{"compound": "PaSn2O4Cl", "space_group": "P4/mmm", "method": "hybrid DFT (HSE06)", "computed bandgap energy [eV]": 2.14}
{"compound": "Cd₂GeS₄", "space_group": "No. 121", "method": "HSE06+D3", "computed bandgap energy [eV]": 3.21}
{"compound": "SnS2", "space_group": "Fd-3m", "measured": "SnS2 (P-3m1): band gap 2.2 eV (298 K, direct)", "method": "HSE06+D3", "computed bandgap energy [eV]": 2.02}
{"compound": "Cs3As2Cl9", "space_group": "P-3m1", "method": "hybrid DFT (HSE06)", "computed bandgap energy [eV]": 3.21}
{"compound": "gallium oxide bromide (GaOBr)", "space_group": "No. 29", "method": "hybrid DFT (HSE06)", "computed bandgap energy [eV]": 3.30}
{"compound": "Cs₂ZnO₂", "space_group": "No. 139", "method": "hybrid DFT (HSE06)", "computed bandgap energy [eV]": 3.45}
{"compound": "beta-tin(II) tungstate", "measured": "optical gap 2.91 eV (β, powder, microcubes)", "method": "DFT (r2SCAN)", "computed bandgap energy [eV]": 4.00}
{"compound": "RbGaH₂", "space_group": "No. 62", "method": "hybrid DFT (HSE06)", "computed bandgap energy [eV]": 2.10}
{"compound": "Li₂CaSiSe₄", "space_group": "No. 121", "method": "DFT (r2SCAN)", "computed bandgap energy [eV]": 2.26}
{"compound": "GaCl", "space_group": "C2/m", "method": "HSE06+D3", "computed bandgap energy [eV]": 1.24}
{"compound": "TaIrGe", "space_group": "F-43m", "measured": "band gap 1.64 eV (cubic half-Heusler (LiAlSi-type), ceramic, 300 K, UV-vis diffuse reflectance)", "method": "hybrid DFT (HSE06)", "computed bandgap energy [eV]": 1.61}
{"compound": "Cu₂GaAl₂", "space_group": "No. 164", "method": "DFT (r2SCAN)", "computed bandgap energy [eV]": 0.00}
{"compound": "BaCd₂P₂", "space_group": "No. 164", "measured": "band gap 1.46 eV (powder, photoluminescence)", "method": "r²SCAN+rVV10", "computed bandgap energy [eV]": 1.14}
{"compound": "2H-cadmium diiodide", "measured": "band gap 3.48 eV (an indirect gap, at 77 K, by optical absorption, on a single crystal)", "method": "evGW0", "computed bandgap energy [eV]": 3.85}
{"compound": "AgMg₂InTe₄", "space_group": "No. 82", "method": "hybrid DFT (HSE06)", "computed bandgap energy [eV]": 1.85}
{"compound": "ZnIr₂Se₄", "space_group": "No. 164", "method": "DFT (r2SCAN)", "computed bandgap energy [eV]": 0.00}